optB86b-vdW predicts that C4H5N3O5 (P-1) has a calculated E_g (direct) of 2.509 eV.
WC gives PbMgS2 (P3m1) (at 8 GPa) a calculated E_g (direct) of 0.962 eV.
r2SCAN+D3(BJ) gives AsCl3 (R-3) (under 3 GPa pressure) a calculated E_g (direct) of 3.808 eV.
PBEsol+D3(BJ) predicts that MgB4 (Pnma) (+1.2% (001) biaxial strain) has a calculated E_g (direct) of 0.643 eV.
r2SCAN predicts that MgTl2CdF6 (P4/mmm) (under 12 GPa pressure) has a calculated E_g (direct) of 4.340 eV.
r2SCAN+D4 predicts that LiO4Cl (P42/nmc) has a calculated E_g (direct) of 6.221 eV.
LMBJ gives beta-TaNO a calculated E_g (direct) of 3.414 eV. When it is measured, the smallest direct gap is 2.67 eV (powder, optical).
HSEsol predicts that AgZnGaSe3 (Cm) (uniaxially strained by +1.5% along [010], zero transverse strain) has a calculated E_g (direct) of 0.959 eV.
HSE12 gives Sr2Ca2Mg2P2BiSb (Cm) a calculated E_g (direct) of 1.650 eV.
HSE06 predicts that K2HgSiTe4 (I-42m) (+0.75% [001] uniaxial strain) has a calculated E_g (direct) of 1.700 eV, a strain-induced change in total energy of 0.277 meV atom⁻¹ and a σ_uniaxial (tensile > 0) of 0.372 GPa.
HSE06+D3 predicts that C7H5Br2NO2 (P-1) has a calculated E_g (direct) of 3.876 eV.
MN15 gives α-PbO a calculated E_g (direct) of 4.932 eV. When it is measured, the smallest direct gap is 2.84 eV (300 K, optical absorption).
DD-RSH-CAM predicts that Pb2AlNbO6 (Fm-3m) (-1.2% uniaxial strain along [110]) has a calculated E_g (direct) of 4.784 eV.
B3LYP gives C14H12Cl6Si2 (P-1) a calculated E_g (direct) of 5.616 eV.
DD-r2SCANH gives C32H22O2 (P21/c) (under 2 GPa pressure) a calculated E_g (direct) of 2.746 eV.
AM05 gives YScO4 (Cm) (+0.5% (001) biaxial strain) a calculated E_g (direct) of 3.516 eV.
HSE06+D3 predicts that SiF4 (C2/c) (+1% (001) biaxial strain) has a calculated E_g (direct) of 10.29 eV, a strain-induced change in total energy of -0.196 meV atom⁻¹ and an average of the two in-plane principal stresses (tension taken as positive) of 0.171 GPa.
HSE06+D3(BJ) predicts that In2Ga4Te3S3 (Cm) (+6.75% shear, axes [010] and [001]) has a calculated E_g (direct) of 1.841 eV.
GW (G0W0@PBE) predicts that rutile MgF2 (P42/mnm) (-3% biaxial strain in the (001) plane) has a calculated E_g (direct) of 11.74 eV. As measured, unstrained MgF2 (P42/mnm) has an optical gap of 11.8 eV (single crystal, approximate one-photon absorption edge).
HSE06 gives SnGe3Se3Te (Amm2) (-1% (100) biaxial strain) a calculated E_g (direct) of 0.491 eV, a median energy of optical excitations of 2.179 eV, a strain-induced change in total energy of 1.669 meV atom⁻¹ and an average of the two in-plane principal stresses (tension taken as positive) of -0.996 GPa.
HSE06 gives NaLiNb2Te4 (P-3m1) (on the lattice of NaLiNb2Se4) a calculated E_g (direct) of 1.633 eV.
LDA gives PbBeZn2S4 (P3m1) (using the PbBeZn2Se4 cell parameters) a calculated E_g (direct) of 0.795 eV.
B1WC predicts that Pb2AgCuS2F2 (P-4m2) has a calculated E_g (direct) of 2.595 eV and a median energy of optical excitations of 5.793 eV.
rVV10 predicts that C8H6N2O2S4 (P-1) (under 1 GPa pressure) has a calculated E_g (direct) of 0.990 eV.
HSE06+D3 predicts that In2GaSe2S (P3m1) (under 1 GPa pressure) (remark: doubtful: the cell may not be fully relaxed) has a calculated E_g (direct) of 1.435 eV.
GW (G0W0@HSE06) gives CaGa2S4 (I422) a calculated E_g (direct) of 4.956 eV. In the lab, CaGa2S4 (orthorhombic, Fddd) shows a band gap of 4.2 eV.
evGW@r2SCAN gives Mo3WO12 (Cm) (+2% (001) biaxial strain) a calculated E_g (direct) of 4.124 eV.
mBJ predicts that tetragonal CHN (under 2 GPa pressure) has a calculated E_g (direct) of 7.439 eV.
DSH predicts that Xe (Fm-3m) (under 8 GPa pressure) has a calculated E_g (direct) of 9.327 eV. In experiments on Xe (solid, Fm-3m) at ambient pressure, the band gap is 9.28 eV (exciton absorption spectrum).
HSE06 predicts that NaNbO3 (Pm-3m) (at 2 GPa) has a calculated E_g (direct) of 3.877 eV. Experimentally, NaNbO3 (Pbcm) at ambient pressure has a smallest direct gap of 4.45 eV (295 K, spectroscopic ellipsometry).
LDA gives Ga4Al3As7 (C2) (C2 ordering, 62% unlike pairs) a calculated E_g (direct) of 1.166 eV.
SG4 predicts that Li2BaSiSe4 (I-42m) has a calculated E_g (direct) of 1.787 eV. When it is measured, the band gap is 2.47 eV (tetragonal).